Calculated properties

## hexagonal ZrS$_2$ [P6$_3$mc]
DD-r2SCANH results
remark: doubtful: the step to a band edge, which was taken from another method's bands, may not hold here
calculated band gap: 2.05 eV
measured: ZrS2 (P-3m1): band gap = 1.82 eV

## tetragonal HgAg$_2$I$_4$ [I$\bar{4}$2m]
PET-MAD-S 1.6 (machine-learned potential) results
volume: 38.2 Å³/atom
measured: HgAg2I4 (I-4): volume = 36.01 Å³/atom (diffraction)

## hexagonal SrPt$_3$Zn$_2$ [P6/mmm]
HSE06 results
density of states within about 0.2 eV of the Fermi level: 0.385 states/eV per atom

## monoclinic PdSnTe$_4$ [C2/m], cell parameters taken from PdSnSe$_4$
LDA (VWN) results
density of states within about 0.2 eV of the Fermi level: 0.509 states/eV per atom

## monoclinic InAlPSb [P2$_1$/m]
PET-OMat-S (machine-learned potential) results
volume: 23.5 Å³/atom

## rhombohedral HfNbBN [R3m], cell parameters taken from HfNbCN
LDA results
calculated band gap: 0.00 eV

## Pb2HgSnSe4 [P2/m]
PBEsol results
formation energy: -0.39 eV/atom

## orthorhombic Ta$_2$NbSnS$_8$ [Pmm2]
HSE06+D3(BJ) results
remark: without LO-TO splitting
highest zone-center phonon: 412 cm-1

## CdSnS2 [P4/mmm]
rVV10 results
formation energy: -0.60 eV/atom

## monoclinic YGaN$_2$ [P2/m]
OFR2 results
electron effective mass: 0.14 m_e

## monoclinic Ca$_2$LaNbO$_6$ [C2/m]
PBEsol results
bulk modulus: 136 GPa

## LaAgMo2O8 [I-4], +3% biaxial strain in the (001) plane
r2SCAN results
volume: 14.4 Å³/atom

## orthorhombic SrHN [Cmcm]
PBEsol results
volume: 14.6 Å³/atom

## tetragonal KCaSb [P4/nmm]
r2SCAN results
electron effective mass: 0.70 m_e

## Cu2GaAlO4 [P-3m1]
PET-OMAD-S (machine-learned potential) results
lowest optical phonon at the zone centre (negative if imaginary): 55.48 cm⁻¹
mean lattice thermal conductivity at 300 K: 22.75 W/(m K)
lattice thermal conductivity across the c axis at 300 K: 21.81 W/(m K)
lattice thermal conductivity along the c axis at 300 K: 24.62 W/(m K)
mean lattice thermal conductivity at 300 K with a single isotope of each element: 23.04 W/(m K)

## 4H-SiC, +0.5% biaxial strain parallel to (10$\bar{1}$0)
HSE06 results
calculated band gap: 3.09 eV
measured: unstrained SiC (4H, P63mc): band gap = 3.26 eV (indirect)

## cubic CaHe$_2$TiF$_6$ [Fm$\bar{3}$m]
r2SCAN results
formation energy: -3.13 eV/atom

## orthorhombic GaScSe2Te [Imm2, no. 44]
rev-vdW-DF2 results
density of states within about 0.4 eV of the Fermi level: 0.450 states/eV per atom
energy of mixing from Sc2Se2Te and Ga2Se2Te in the Immm structure: 73.59 meV/atom

## tetragonal HfFeGa$_5$ [P4/mmm], ε_[100] = -1.2%, uniaxial
PBEsol results
calculated band gap: 0.00 eV

## Ti3Pb [Cmcm]
LDA results
remark: doubtful: it includes the strain energy of another functional's geometry
formation energy: -0.14 eV/atom

## 4H-Ge [P63/mmc], -2.4% uniaxial strain along [11-20], other dimensions held
GFN1-xTB (tight binding) results
calculated band gap: 0.00 eV

## B2Al4N5P [P3m1]
PBEsol results
density of states within about 0.4 eV of the Fermi level: 0.074 states/eV per atom

## triclinic LuMoO$_4$Br [P$\bar{1}$], ε_[001] = +1.6%, uniaxial
HSE06+BSE results
remark: doubtful
binding energy of the lowest direct exciton: 0.665 eV
refractive index at 589 nm with excitons: 2.101

## TiRuCN [I-4m2]
PBEsol results
density of states within about 0.2 eV of the Fermi level: 0.680 states/eV per atom